Computed values

At the r²SCAN level, Ba₃TeO₆ [R-3] shows a hole mass (in the ab plane) of 5.6 m_e and a hole mass (along c) of 6.8 m_e. At the r²SCAN level, Zn₄PtRhSi₂ [P-6m2] shows a permittivity at 633 nm (ε1) of 8.5 and a permittivity at 633 nm (ε2) of 14. At the r²SCAN level, Bi₃In₃Zr₁₀ [P-62m] shows an electrons per atom (filled shells, Zr 4d) of 3.1, a band centre from the Fermi level (filled shells, Zr 4d) of -1.66 eV, an electrons per atom (filled shells, In 5s) of 1.2, a band centre from the Fermi level (filled shells, In 5s) of -6.07 eV, an electrons per atom (filled shells, In 5p) of 2.5 and a band centre from the Fermi level (filled shells, In 5p) of -2.11 eV. At the r²SCAN level, PuGe3 [Pm-3m] shows a plasma frequency of 4.05 eV, a rms Fermi velocity of 3.73 ×10⁵ m/s and a resistivity times mean free path of 13.4 ×10⁻¹⁶ Ω m². At the r²SCAN level, Ta₆O₁₃ [C2/m] shows a shear modulus of 52.8 GPa, a Young's modulus of 145 GPa, a Poisson ratio of 0.37, a density of 8.42 g/cm³, a hydrostatic bulk modulus of 185 GPa and a universal anisotropy index of 5.1. According to r2SCAN+rVV10, PuGdBr₆ [C2] has an electron mass (along b) of 45 m_e. At the r²SCAN level, KSi [P-43n] shows a volume of 31.4 Å³ per atom. In the lab, it shows a volume of 31.40 Å³/atom (293 K, diffraction). At the r²SCAN level, MgSe₂ [Pnnm] shows a hole mass (along c) of 0.38 m_e, a hole mass (along a) of 1.1 m_e and a hole mass (along b) of 4.7 m_e. At the r²SCAN level, AlTa₄SiC₂ [P-6m2] shows a wavelength (dip in reflectance) of 440 nm and a reflectance (dip in reflectance) of 41 %. At the r²SCAN level, Ga₃Cu₂Sc₃ [Cmcm] shows an absorption of a small sphere in water (400 to 700 nm) of 21 μm²/μm³ and an absorption of a small sphere in water (700 to 1350 nm) of 5.9 μm²/μm³. At the r2SCAN+rVV10 level, EuRbCl₃ [Pnma] shows an other spins edge below the valence band top of 4.73 eV and an other spins edge above the conduction band bottom of 0.18 eV. At the r²SCAN level, AlMo₈V₂ [C2/m] shows a colour CIELAB (L*) of 82, a colour CIELAB (a*) of 1, a colour CIELAB (b*) of 2 and a colour CIELAB (C*) of 2. According to r²SCAN, CoSc₂ [I4/mcm] has a resistivity times mean free path along worst axis of 46.5 ×10⁻¹⁶ Ω m². At the r2SCAN+rVV10 level, CuGaCOCl4 [P-1] shows a nearest neighbours (C–O) of 1.13 Å, a nearest neighbours (Cu–C) of 1.80 Å and a nearest neighbours (Ga–Cl) of 2.14 Å. At the r²SCAN level, ZrSc₄P₅ [Immm] shows a mean interband ε2 from 800 to 2500 nm of 11. At the r²SCAN level, MnZr₃Hf₃Te₂ [P-62m] shows an electrons per atom (filled shells, Hf 5d) of 3.2, a band centre from the Fermi level (filled shells, Hf 5d) of -1.87 eV, an electrons per atom (filled shells, Zr 4d) of 3.3, a band centre from the Fermi level (filled shells, Zr 4d) of -2.05 eV, an electrons per atom (filled shells, Mn 3d) of 5.8 and a band centre from the Fermi level (filled shells, Mn 3d) of -2.35 eV.